- LuAP (LuAlO₃) (R3̄, #148): r²SCAN net magnetic moment 0.00 μB/atom
- YIr (Cmcm), (010) surface: r2SCAN+rVV10 work function 3.37 eV
- Si:P (35 nm, 1×10²¹ cm⁻³) on Si:In (1×10¹⁸ cm⁻³) annealed 0.02 s at 1250 °C: VASP (LDA) sheet resistance 102 Ω/sq, active dopant at the surface 44.4 10¹⁹ cm⁻³
- Ac₃Mg₃Ni₂Zn (P6̄2m, #189): r²SCAN volume 25.1 Å³/atom
- SnSe (dopant: Na, doping density: 10^20.3/cm³, growth: 700 °C at anion share 1): our DFT code (r2SCAN) log10 of the holes per cm³ 20.50, acceptor level 0.00104 eV, supersaturation -0.146 eV
- Tl₂AlBO₄ (R3, #146): HSE volume 12.9 Å³/atom
- Ac8(AsO3)7(AsO4) (P1): LDA density 7.44 g/cm³
- CsCl-type LaIn (Pm-3m): r2SCAN+rVV10 net magnetic moment 0.00 μB/atom
- cubic double perovskite barium yttrium tantalate: r²SCAN density 7.03 g/cm³, energy above competing phases -84 meV/atom, cohesive energy 6.80 eV/atom
- CsSiHS (P21/m): r2SCAN+rVV10 volume 25.4 Å³/atom
- ⅔ CN + ⅓ SiH3 on the C face of 3C-SiC(111): GGA-PBEsol grafting energy 1.02 eV per site
- ordered K₀.₅Na₂.₅P (010) surface (Immm, #71): HSE06, with the vacuum from r2SCAN+rVV10 ionisation energy by HSE06 at the most stable face 2.75 eV, electron affinity by HSE06 2.25 eV
- Ba₂P₇Cl (P2₁/m, #11): HSE calculated least direct gap 2.51 eV
- NaInTe2O8 (C2/m): r²SCAN formation energy -1.24 eV/atom
- Cs₂Ge₂O₃ (Pnma, #62): HSE calculated band gap 3.73 eV
- NV⁻ in (+0.2, +2, 0)%-strained diamond: PBE spin-spin tensor zero-field splitting D 2835 MHz
- NaSrBi (P4/nmm, #129): r²SCAN density 5.21 g/cm³, energy above competing phases 24 meV/atom, cohesive energy 2.61 eV/atom
- L10 PtCd (110) surface: GGA-PBE surface energy 1.09 J/m2
- Zr3Be4 (Immm): r²SCAN (remark: the magnetic order is undecided) net magnetic moment 0.18 μB/atom
- (methylamino)silane at 300 °C: B3LYP-D3(BJ) saddle energies with OrbMol vibrations in transition-state theory and a hole-coating simulation log10 of the exposure that coats the hole, in Pa·s 4.93
- KGe₂N₃ (Cmc2₁, #36): HSE calculated least direct gap 3.25 eV
- Pd₅B₂ (C2/c, #15): r²SCAN volume 12.4 Å³/atom; vs experiment: volume 12.26 Å³/atom (diffraction)
- NaAlSi₃ (P3m1, #156): r2SCAN+rVV10 volume 20.6 Å³/atom
- NdNiC₂ (111) surface (Amm2, #38): the study of adsorption in BEEF-vdW (on RPBE's structures) spread of the adsorption energy of C over BEEF-vdW's ensemble 0.12 eV
- cation-first junction between AlSb and underlying AlGa₃Sb₄ held at −1.6% strain: VASP (PBE) (remark: positive if it keeps its carrier in the second material) valence band offset 0.258 eV, conduction band offset 0.375 eV
- PbAl2O4 (Ama2): vdW-DF3-opt2 density 5.42 g/cm³, energy above competing phases 27 meV/atom; vs experiment: PbAl2O4 (P21): density 5.64 g/cm³
- Eu₃O₄Cl (I4̄m2, #119): r²SCAN (remark: the magnetic order is undecided) largest atomic moment 5.99 μB, magnetisation 1.41 T
- BaPtP (P213), (100) surface: r²SCAN surface energy 0.76 J/m2
- Zr₂Tl₂B (P3̄m1, #164), face: (0 0 1): PET-OMat, on slabs that it relaxed and DFT didn't mean surface energy of the equilibrium shape, from slabs that a learned potential alone relaxed 0.87 J/m², share of the equilibrium shape on its main form of face, from slabs that a learned potential alone relaxed 38 %, flatness of the equilibrium shape, from slabs that a learned potential alone relaxed 1.79, elongation of the equilibrium shape, from slabs that a learned potential alone relaxed 1, sphericity of the equilibrium shape, from slabs that a learned potential alone relaxed 0.86, share of the equilibrium shape on {001}, from slabs that a learned potential alone relaxed 38 %
- SrCoN (110) surface (Cmcm, #63): RPBE adsorption energy of N by RPBE 0.44 eV
- Ti₂NbMoCu₂ (001) surface (Pmma, #51): r²SCAN surface energy 2.02 J/m2
- MgAu₂ (I4/mmm, #139): r²SCAN density 13.17 g/cm³, energy above competing phases 8 meV/atom, cohesive energy 3.32 eV/atom, states at Fermi level 0.29 per eV per atom